* cubic lanthanum aluminate: DFT-PBEsol average volume per atom 11 Å^3/atom; vs experiment: volume = 11.08 Å³/atom (diffraction)
* C8H6Te2 [P21/c, no. 14]: HSE06+D3 average electron effective mass 2.16 m_e
* Pt5Ni3 [Cmmm]: MACE-MPA-0 (machine-learned potential) average volume per atom 14 Å^3/atom
* Pb4S3Se2Sn [I4/mmm, no. 139]: MACE-MPA-0 (machine-learned potential) elastic stiffness coefficient c44 13.44 GPa, Poisson's ratio (Voigt–Reuss–Hill average) 0.293, polycrystalline longitudinal elastic wave velocity vl 3.287 km/s, shear sound speed (polycrystalline) 1.777 km/s, Debye temperature (elastic) 194.3 K
* orthorhombic barium indate, +1% biaxial strain in the (001) plane: PET-OMat-S (machine-learned potential) strain energy 1.830 meV atom⁻¹, average in-plane stress (tensile positive) 1.632 GPa
* Fe4MnNi2Pt4Ru [P4mm, no. 99]: DFT (r2SCAN) density of states N(E) averaged over approximately EF ± 0.4 eV 0.683 states/eV per atom, spin polarization around the Fermi energy -39.35 %, largest local spin magnetic moment μ_spin 3.858 Bohr magnetons
* In3LaMg4 [P4/mmm, no. 123]: HISS average volume per atom 26 Å^3/atom
* HgPbSe4Sn2 [Imma, no. 74], Imma order with 46% unlike pairs: HSEsol (remark: doubtful: it includes the strain energy of another functional's geometry) ΔE relative to the P2/m configuration -0.083 meV atom⁻¹
* AlCr2N [P63/mmc, no. 194]: HSEsol density of states N(E) averaged over approximately EF ± 0.2 eV 0.321 states/eV per atom, spin polarization around the Fermi energy 11.08 %, largest local spin magnetic moment μ_spin 2.405 Bohr magnetons
* 1T-niobium diselenide [P-3m1, no. 164]: DFT (LDA) ΔEf -0.9 eV/atom
* UCu2P2O10 [C2/m]: DFT (r2SCAN) (remark: doubtful) mh* (harmonic average over directions) 1.779 m_e
* CuMgSb2 [P4/nmm, no. 129]: DFT-PBEsol density of states N(E) averaged over approximately EF ± 0.2 eV 0.434 states/eV per atom